Simulation summary

Sc4PSe3 in Pm-3m, No. 221 | r2SCAN | lattice constant a 5.418 Å | density 4.673 g/cm³ | mean distance to the nearest neighbour 2.709 Å | shortest distance from Se to its first shell of neighbours 2.709 Å | longest distance from Se to its first shell of neighbours 2.709 Å
Na2Pb2S3 in C2/m, No. 12 | HSE12 | calculated band gap 2.12 eV
L21 TiCo2Al, +1.2% biaxial strain parallel to (001) | r2SCAN | volume 12.4 Å³/atom
Mg2Sc6C in Fm-3m | HISS | Poisson's ratio (Hill average) 0.209
C38-type manganese aluminum germanide | HSE12 | calculated band gap 0.00 eV [experiment: band gap = 0 eV (metallic, no gap)]
Sc2Co3Ir3B4 in Cmmm, No. 65 | AM05 | volume 11.4 Å³/atom
lutetium niobate in Pban, No. 50 | HSE06 | volume 11.7 Å³/atom
Na4Au2PAs in Amm2, No. 38 | r2SCAN (remark: doubtful) | electron effective mass 0.18 m_e
LiCaRuGa3 in R3m, No. 160 | HSE06 | lowest optical phonon at the zone centre (negative if imaginary) 113.8 cm⁻¹
Rb2MnI5Br in I4mm, No. 107 | SevenNet-l3i5 (machine-learned potential) | formation energy -1.01 eV/atom
matlockite PbFCl | r2SCAN | formation energy -2.04 eV/atom [experiment: formation enthalpy = -534.7 kJ/mol (298 K)]
Cd3HgZn2Te5Se in Cm, No. 8 | HSE06 | highest zone-centre vibration of the computed cell 191.8 cm⁻¹ | energy of mixing from Cd3HgZn2Te6 and Cd3HgZn2Se6 in the Cm structure 8.102 meV/atom
Cd7Sn in Fm-3m, No. 225 | r2SCAN | density 8.351 g/cm³ | mean distance to the nearest neighbour 3.169 Å | lattice constant a 8.964 Å | mean distance from the Cd site to its 12 nearest neighbours 3.169 Å
InGaPAs in Pmm2, No. 25, constrained to the InAlPAs lattice | LDA | calculated smallest direct gap 0.336 eV
Y2LuCd3 in P-3m1, No. 164 | PBEsol | formation energy -0.35 eV/atom
In3Ga3SSe5 in Cm, No. 8 | MS0 (remark: doubtful: it includes the strain energy of another functional's geometry) | formation energy -0.54 eV/atom
BaRhAg2 in R3m | PBEsol | resistivity at 300 K 12.9 μΩ cm
Cu2CdSnS2Se2 in C2 | PET-OMat-S (machine-learned potential) | volume 23.4 Å³/atom
Zn4SeTe3 in R3m | HSE06 | volume 27.5 Å³/atom
CaLa2Ga3 in P4/mmm, No. 123 | SevenNet-0 (machine-learned potential) | shear modulus (Hill average) 12.67 GPa | Young's modulus (Hill average) 34.70 GPa | elastic constant C11 52.50 GPa | elastic constant C12 40.07 GPa | elastic constant C13 39.62 GPa | elastic constant C33 55.03 GPa
Ga2Al4N3As3 in Cm, No. 8, uniaxial strain ε = -0.8% along [100] | PBEsol | density of states within about 0.4 eV of the Fermi level 0.079 states/eV per atom | energy relative to the unstrained cell 0.321 meV/atom | uniaxial stress, positive in tension -0.846 GPa
ZrIr2Zn in P4/mmm, No. 123, +1.5% biaxial strain parallel to (110) | HSE12s | lowest optical phonon at the zone centre (negative if imaginary) 129.6 cm⁻¹
GePb2Te3 in P-3m1, No. 164, at 2 gigapascals | LDA | volume 28.7 Å³/atom
PbSi7C2Ge6 in Imm2, No. 44, uniaxial strain ε = +1.6% along [001] | r2SCAN | lowest optical phonon at the zone centre (negative if imaginary) 36.60 cm⁻¹